Calculated properties

In the lab, AuI (P42/ncm) shows a volume of 32.48 Å³/atom (diffraction). Within r2SCAN meta-GGA, AuI in Cmcm, #63 is found to have a cell volume per atom of 28.9 Å3/atom.
Ti3V2Ge3 in P6_3/mcm, #193 (+1.6% uniaxial strain along [0001]) was studied in MACE-MPA-0 (machine-learned potential), where its cell volume per atom equals 15.4 Å3/atom.
Within PET-OMAD-S (machine-learned potential), Li2TaSbO6 in R3, #146 (-0.5% biaxial strain in the (0001) plane) is found to have a cell volume per atom of 10.4 Å3/atom.
InGaPAs in R3m, #160 was studied in PET-OMat-S (machine-learned potential), where its cell volume per atom equals 25.1 Å3/atom.
Within DFT (PBEsol), Zn4SeS3 in P-43m, #215 is found to have a cell volume per atom of 20.0 Å3/atom.
Within DFT (PBEsol), Ag2AlBC2 in P-6m2, #187 (at 2 GPa) is found to have a cell volume per atom of 11.7 Å3/atom.
MgCu2TiO4 in P-6m2, #187 was studied in DFT (PBE), where its cell volume per atom equals 11.6 Å3/atom.
GaSc6InN8 in C2/m, #12 was studied in SevenNet-0 (machine-learned potential), where its cell volume per atom equals 11.5 Å3/atom.
Within DFT (PBE), In4Ga4P5As3 in Cm, #8 (-0.8% uniaxial strain along [010]) is found to have a cell volume per atom of 24.5 Å3/atom.
Within DFT (PBE), MgY4ScOs2 in R-3m, #166 is found to have a cell volume per atom of 22.4 Å3/atom.
When unstrained HfO2 (P21/c) is measured, the volume is 11.53 Å³/atom (diffraction). Within DFT (PBEsol), t-HfO2 (-1% biaxial strain in the (110) plane) is found to have a cell volume per atom of 10.6 Å3/atom.
Experiment gives CdTe (F-43m) a volume of 34.01 Å³/atom (diffraction). Within DFT (PBE), wurtzite CdTe is found to have a cell volume per atom of 36.5 Å3/atom.
CrTaS4 in P-6m2, #187 (+4.5% biaxial strain in the (0001) plane) was studied in rev-vdW-DF2, where its cell volume per atom equals 19.0 Å3/atom.
As measured, InN (P63mc) has a volume of 15.39 Å³/atom (diffraction). InN was studied in GFN1-xTB (tight binding), where its cell volume per atom equals 17.4 Å3/atom.
Pd2Co2GeSi in P-6m2, #187 was studied in DFT-LDA (remark: not the ground state), where its cell volume per atom equals 12.3 Å3/atom.
NiCuIn2 in C2/m, #12 was studied in r2SCAN meta-GGA, where its cell volume per atom equals 17.6 Å3/atom.
TlAuSe in P4/mmm, #123 (at 15 GPa) was studied in DFT (PBEsol), where its cell volume per atom equals 22.5 Å3/atom.
Within PW91, zinc-blende SiGe in F-43m is found to have a cell volume per atom of 22.1 Å3/atom.
Within MACE-MPA-0 (machine-learned potential), PtNiCu2 in R3m, #160 (+1% biaxial strain in the (10-10) plane) is found to have a cell volume per atom of 13.1 Å3/atom.
MgHg2Zn2S5 in Imm2, #44 was studied in DFT (PBEsol), where its cell volume per atom equals 22.5 Å3/atom.
Measurements on MnTiO3 (R-3) at ambient pressure find a volume of 10.89 Å³/atom (diffraction). Within rigid-ion Morse (force field), MnTiO3 in R3c, #161 (at 2.5 GPa) is found to have a cell volume per atom of 10.6 Å3/atom.
Au2Ni2Pd2InGe in P3m1, #156 (at 1.5 GPa) was studied in DFT (PBEsol), where its cell volume per atom equals 15.1 Å3/atom.
SnCd3Se2Te2 in C2/m, #12 was studied in DFT (PBE), where its cell volume per atom equals 27.4 Å3/atom.
In3Al3PAs5 in P3m1 (+1.5% biaxial strain in the (0001) plane) was studied in DFT-LDA, where its cell volume per atom equals 25.0 Å3/atom.
YCu2Ge2 in I4/mmm, #139 was studied in DFT-LDA, where its cell volume per atom equals 15.9 Å3/atom.
Within r2SCAN+D3(BJ), Al2SeS in P-6m2, #187 (at 2 GPa) is found to have a cell volume per atom of 22.0 Å3/atom.
In the lab, NaMnO2 (C2/m) shows a volume of 10.70 Å³/atom (diffraction). alpha-NaMnO2 was studied in DFT (PBEsol), where its cell volume per atom equals 10.7 Å3/atom.
CoNiSi4 in P4/mmm, #123 (-1% uniaxial strain along [001]) was studied in GFN1-xTB (tight binding), where its cell volume per atom equals 14.1 Å3/atom.
Within PBE+D3(BJ), SrPbAsBr in Pmm2, #25 (at 1.5 GPa) is found to have a cell volume per atom of 39.8 Å3/atom.
InGa2N3 in Imm2 was studied in MACE-MPA-0+D3(BJ) (machine-learned potential), where its cell volume per atom equals 12.7 Å3/atom.
Within DFT (PBEsol), Mg3CdZn2O6 in P3m1, #156 (at 7.5 GPa) is found to have a cell volume per atom of 9.6 Å3/atom.
Within DFT (PBEsol), VNbO4 in Cmmm, #65 (+2% biaxial strain in the (010) plane) is found to have a cell volume per atom of 11.1 Å3/atom.